Computed values

1. beta-GaS: OFR2 orientation-averaged shear modulus G 17.7 GPa, E_iso 43.1 GPa, Poisson coefficient ν in the isotropic approximation 0.222, stiffness matrix element C11 115 GPa, stiffness matrix element C12 29.5 GPa, stiffness matrix element C13 6.0 GPa; vs observed: C11 157 GPa (β, single crystal, Brillouin scattering), C12 33 GPa (295 K, ultrasound), C13 15 GPa (β, single crystal, Brillouin scattering)
2. Gd3Ga5O12 garnet: r2SCAN+rVV10 enthalpy of formation -2.83 eV/atom
3. CsDyCdSe3 (space group Cmcm): optB86b-vdW volume per atom 30.9 Å^3/atom; vs observed: volume 31.00 Å³/atom (153 K, diffraction)
4. Cr2GeC MAX phase (space group P63/mmc): rVV10 local spin moment on Cr 0.72 μB
5. Y3Sc2Al3O12 garnet: rev-vdW-DF2 cell parameter a 12.355 angstrom; vs observed: a = 12.271 Å (garnet)
6. Na3Si17 (space group Fd-3m): PBE+D3 sound velocity, longitudinal 7.80 km s⁻¹, S-wave velocity VS 4.40 km s⁻¹, characteristic Debye temperature Θ 541 K; vs observed: Debye temperature 575 K (type-II clathrate, calorimetric, heat capacity)
7. EuAuSb (space group P6_3/mmc): DFT-r2SCAN enthalpy of formation -0.99 eV/atom
8. α-Sr3(PO4)2 (space group R-3m): DFT-HSE06 orientation-averaged shear modulus G 42.6 GPa, E_iso 110 GPa, Poisson coefficient ν in the isotropic approximation 0.294, stiffness matrix element C11 146 GPa, stiffness matrix element C12 64.6 GPa, stiffness matrix element C13 49.8 GPa
9. α-BeH2 (space group Ibam): B3LYP stiffness matrix element C33 87.5 GPa, stiffness matrix element C44 32.8 GPa, stiffness matrix element C66 20.2 GPa
10. orthorhombic HoFeO3: RPBE volume per atom 11.7 Å^3/atom; vs observed: volume 11.22 Å³/atom (diffraction)
11. CsTbCdSe3 (space group Cmcm): DFT-PBEsol volume per atom 30.7 Å^3/atom; vs observed: volume 31.23 Å³/atom (153 K, diffraction)
12. spinel HgCr2S4: revPBE+D3 (remark: D3 may have made this false) magnetic moment per atom 0.86 Bohr magnetons per atom; vs observed: saturation moment per atom 0.78 μB (spinel, in a saturating field, metamagnetic, spiral order in zero field)